Computed values

compound & space group & case & method & remark & result & experiment \\
\hline
GaSrSiH & P3m1 & +1% (0001) biaxial strain & GGA-PBEsol & - & speed of sound (shear waves, polycrystal) 3.228 km s⁻¹; elastic-constant Debye temperature T$_{D}$ 401.8 K & - \\
GaSbBP$_{3}$ & P3m1 & - & GGA-PBEsol & - & density of electronic states g(E) within roughly 0.2 eV on either side of the Fermi level 0.307 states/eV per atom & - \\
HfMoN2 & P-6m2 & - & GGA-PBEsol & - & lowest ω$_{opt}$(Γ) (< 0 if imaginary) 154.7 cm-1 & - \\
Al$_{3}$Ag & I4/mmm & - & PW91+SOC & - & density of electronic states g(E) within roughly 0.2 eV on either side of the Fermi level 0.329 states/eV per atom; ⟨v$_{F}$⟩ 13.38 10⁵ m/s & - \\
AgRhIr$_{2}$ & P3m1 & - & PET-OMat-S (machine-learned potential) & without LO-TO splitting & highest-frequency Γ mode without LO–TO splitting 207 cm-1 & - \\
Al$_{2}$RhIr & P4/mmm & 1:1 superlattice & PET-OMat-S (machine-learned potential) & - & Hill shear modulus 100.0 GPa; polycrystalline Young's modulus (Hill) 258.6 GPa; Voigt-Reuss-Hill Poisson ratio ν$_{VRH}$ 0.293; polycrystalline longitudinal sound velocity 5.658 km s⁻¹; speed of sound (shear waves, polycrystal) 3.063 km s⁻¹; elastic-constant Debye temperature T$_{D}$ 426.4 K & - \\
α-LiAlO2 & R-3m & at 4.5 GPa & GGA-PBEsol & - & computed E$_{g}$ 6.63 eV & - \\
Li2AlZn & F-43m & 1 + 1 superlattice & GGA-PBEsol & - & ΔH$_{f}$ -0.22 eV atom⁻¹ & - \\
NbSiC$_{2}$ & P3m1 & - & r²SCAN & - & K$_{0}$ 199 GPa & - \\
Li$_{3}$Sb & Fm$\bar{3}$m & +1.6% (001) biaxial strain & GGA-PBEsol & - & m$_{e}$* 0.37 m_0 & - \\
marcasite FeS$_{2}$ & Pnnm & 10 GPa & GGA-PBEsol & - & lattice constant a 4.289 Å; b lattice parameter 5.255 Å; cell length c 3.291 Å; calculated density 5.371 g/cm^3; mean nearest-neighbour (NN) spacing 2.158 Å; minimum first-shell distance around Fe 2.158 Å & FeS2 (Pnnm): a = 4.445, b = 5.425, c = 3.386 Å (diffraction, on the paper's own axes); FeS2 (marcasite, Pnnm) at ambient pressure: density = 4.89 g/cm³ (from specific gravity) \\
cubic perovskite MgKF$_{3}$ & - & - & r²SCAN & without LO-TO splitting & highest-frequency Γ mode without LO–TO splitting 485 cm-1 & highest zone-centre phonon = 498 cm⁻¹ (cubic perovskite, highest of three infrared-active f1u modes, infrared absorption) \\